Simulation summary

Crystal; Space group; Case; lab value; Functional; Remark; Result
body-centered cubic Ta(110); -; slab thickness = 13.9 Å; work function 4.74 eV (single crystal, (110) face, value recommended in a review of measurements); PBEsol; -; vacuum work function 4.82 eV
L12 TiPd3; Pm-3m; (111) surface, 8.9 Å film; -; WC; -; near-Fermi-level density of states (DOS, window half-width ≈ 0.2 eV) 0.458 states/eV per atom
MgInAlO4; R3m; (11-20) surface, 8.2 Å film; -; PBEsol; -; "average nearest-neighbour interatomic distance 1.914 Å; extent of the slab's atomic coordinates along the surface normal 6.857 Å; min. internuclear distance 1.775 Å"
CaMn2O4; C2/c; neutral point defect V_Mn (site 1 of 2), 28-atom simulation cell; -; PBE; -; "average outward breathing displacement of the defect's nearest neighbours 0.425 Å; greatest distance moved by any host atom 1.311 Å"
Al5AsP2Sb2; P1; -; -; WC; -; harmonic average of the effective mass of holes over crystal directions 0.280 m0
rutile HfO2(001); P4_2/mnm; slab thickness = 4.8 Å; -; HSEsol; -; E_vac − E_VBM 5.89 eV
Hf3ZrO8; Pmm2; neutral point defect V_Hf (site 1 of 2), 24-atom host supercell, chemical potentials taken from the elemental phases; -; PBE; -; formation energy E_f 16.37 eV
In2PAs; P-4m2; neutral point defect V_As, 32-atom simulation cell; -; PBEsol; -; "average outward breathing displacement of the defect's nearest neighbours -0.346 Å; greatest distance moved by any host atom 0.470 Å"
In2PSb; -; (11-20) film, about 9 Å thick ({110} on the underlying cubic axes); -; rVV10; -; calculated E_gap 0.83 eV
AgAl3; P-6m2; (11-20) surface, 7.2 Å film; -; r2SCAN; -; E_surf 0.98 J m-2
ZnS(001); P4_2/mnm; slab thickness = 3.8 Å; ZnS (phase not stated): ionisation energy 7.5 eV; r2SCAN; -; E_vac − E_VBM 6.72 eV
BiSbSTe2; R3m; two-dimensional structure, N = 2 layers; -; PBE+D3(BJ); doubtful; electron affinity χ 4.02 eV
TiSiN2O; Cm; -; -; PBE; -; "cell length a 5.367 Å; lattice constant b 9.616 Å; c-axis lattice parameter 5.240 Å; ∠(a, c) of the conventional cell 99.61 deg"
HfTiGeSi3; C2; (100) surface, 4.3 Å film; -; r2SCAN; -; E_surf 1.41 J m-2
SiO2; C2; point defect Ga_Si (site 2 of 3), 1/8 substitution; undoped SiO2 (phase not stated): band gap 9.0 eV (300 K); HSE06; -; "calculated widest band gap in the vicinity of the Fermi level 6.225 eV; calculated HOMO-LUMO gap 0.457 eV; total spin moment per cell 1 μ_B; maximum local spin moment 0.331 μ_B"
K2MgZnF6; Fm-3m; -; -; PBEsol; -; volume 13.0 Å^3/atom
TiN; -; -; -; LAK; doubtful: the k-mesh, or the interpolation on it, may be too coarse; near-Fermi-level density of states (DOS, window half-width ≈ 0.4 eV) 0.405 states/eV per atom
hexagonal FeTe(11-20); P6_3/mmc; slab thickness = 4.0 Å; -; PBEsol; -; E_surf 0.65 J m-2
SrFe2O3(100); Cmmm; slab thickness = 7.7 Å; -; PBEsol; -; vacuum work function 3.06 eV
Ga2Al3Sb5; C2; -; -; PBEsol; -; min. internuclear distance 2.647 Å
Na2TaNbO6; C2; Hg substituting for Na (site 2 of 2), 16.7% Hg; -; LDA; -; "total spin moment per cell 0.993 μ_B; maximum local spin moment 0.413 μ_B"
Y7TiN8; Fmm2; close pair; -; AM05; doubtful: it includes the strain energy of another functional's geometry; pair binding energy (negative = bound) 0.098 eV
WSSe; P3m1; -; -; PBE+SOC; -; electron band mass 0.72 m0
InGa3O6; Cm; -; -; PBEsol+D3(BJ); doubtful: it includes the strain energy of another functional's geometry; formation energy per atom -1.83 eV atom⁻¹
Pd; -; (001)-oriented slab, thickness of about 10 Å, with substitution of the outermost Pd by Co; -; PBEsol; -; "near-Fermi-level density of states (DOS, window half-width ≈ 0.2 eV) 1.310 states/eV per atom; spin polarisation in the vicinity of the Fermi level -72.45 %; maximum local spin moment 2.064 μ_B"
Ni3Sn(100); Pmmn; slab thickness = 8.4 Å; -; PBEsol; -; vacuum work function 4.85 eV
PbZnO2; P21/m; (010) surface, 12.9 Å film; -; MACE-MPA-0+D3(BJ) (machine-learned potential); doubtful: the cells may differ in a second way, such as a distortion that only some of them made, so their differences needn't come from the stated change; E_surf 0.61 J m-2
rhombohedral Al4C3(11-20); -; slab thickness = 8.4 Å; -; r2SCAN; -; E_vac − E_VBM 4.89 eV
Zr3TiC4; Pm-3m; B substituting for C (next to 6 Zr), 1 in 16; -; PBEsol; -; near-Fermi-level density of states (DOS, window half-width ≈ 0.4 eV) 0.180 states/eV per atom
Ti5SiN8; I-4; neutral point defect V_Ti (site 1 of 2), 28-atom host supercell, chemical potentials taken from the elemental phases; -; r2SCAN; -; formation energy E_f 11.28 eV
MgZn2SeTe2(100); Imm2; slab thickness = 8.5 Å; -; PBEsol; -; calculated minimum direct band gap 1.974 eV
NbW2Mo(010); Imm2; slab thickness = 6.8 Å; -; PBEsol; doubtful: it includes the strain energy of another functional's geometry; E_surf 3.33 J m-2